At the r2SCAN level, RhPt6Ge (Fm-3m, #225) shows a magnetic moment of 0.0 μB per atom. At the a learned potential, on a structure that the potential relaxed and DFT didn't level, Co9Ge8B (P-6) shows a volume by a learned potential, on a structure that it relaxed and DFT didn't of 13.14 Å³ per atom, a formation energy by a learned potential, on a structure that it relaxed and DFT didn't of -0.133 eV per atom and an energy above rivals by a learned potential, on a structure that it relaxed and DFT didn't of 107 meV per atom. According to r2SCAN, the NbW2B (107) surface (Pmmn, #59) has a work function of 4.7 eV. According to r²SCAN+rVV10, Sr2LaO3 (I4/mmm) has a magnetic moment of 0.0 μB per atom. According to HSE06, Ba2GeTe4 (P21/m, #11) has a calculated least direct gap of 1.16 eV and a calculated band gap with spin-orbit coupling of 0.95 eV. According to r²SCAN+rVV10, the (010) surface of SiC2H3F3 (Pma2) has an ionization energy of 8.5 eV. According to r²SCANh, ordered Sr8AgZr1.5Ti5.5O24 (P1, #1) has a volume of 12 Å³ per atom. According to r2SCAN, Pd2SnGe (P21/m) has a formation energy of -0.4 eV per atom. According to r2SCAN, the (01-14) surface of TiNbIr2B5 (P-3m1) has a surface energy of 2.4 J/m². According to r2SCAN, HgZn3Te4 (I-42m) has a bulk modulus of 47 GPa. According to r2SCAN, BeWO4 (Pm-3n, #223) has an electronic permittivity by r2SCAN of 2.10. According to r²SCAN+rVV10, a neutral Sr vacancy defect (VSr) in SrCd2As2 (P-3m1, #164) (Sr-rich limit) has a formation energy of 4.5 eV. At the r2SCAN level, Li7MgGa3Al4O15 (C2/m, #12) shows a shear modulus of 104 GPa and a Young's modulus of 253 GPa. According to r²SCANh, K7AgBiTa7O24 (R3m, #160) has a calculated band gap of 2.4 eV. According to an estimate of Ce³⁺'s light (r²SCAN+U ΔSCF and a learned potential's force constants, scaled to measurement), LaBO3 (C2/c, #15) has an estimated energy of Ce³⁺'s 5d-4f emission of 3.31 eV. At the r²SCAN, with faces that a learned potential relaxed and DFT didn't level, RuOF2 (C2/c, #15) shows a formation energy of a 5 nm particle, from slabs that a learned potential relaxed and DFT didn't of -1.543 eV per atom. At the HSE06 level, BaPtO3 (C2/m) shows a calculated least direct gap of 3.76 eV. According to r²SCAN+rVV10, the CsTeO3F (102) surface (P21/c, #14) has a surface energy of 0.3 J/m². According to r²SCAN+D4, chalcostibite CuSbS2 (Pnma, #62) has an exfoliation energy of 42.8 meV/Å² and an exfoliation energy without the dispersion term of 26.2 meV/Å². At the r2SCAN level, K2PaSbO6 (Fm-3m, #225) shows a formation energy of -2.6 eV per atom. At the r2SCAN level, the NdMg2SbO6 (01-12) surface (R-3, #148) shows a surface energy of 1.4 J/m². According to r2SCAN, the Na2BeSiSe4 (301) surface (I-4, #82) has a surface energy of 0.4 J/m². At the r2SCAN level, NiCd2 (Fd-3m, #227) shows a volume of 17 Å³ per atom. According to r2SCAN, the WPN (0001) surface (P63mc, #186) (remark: may be polar) has a surface energy of 2.0 J/m².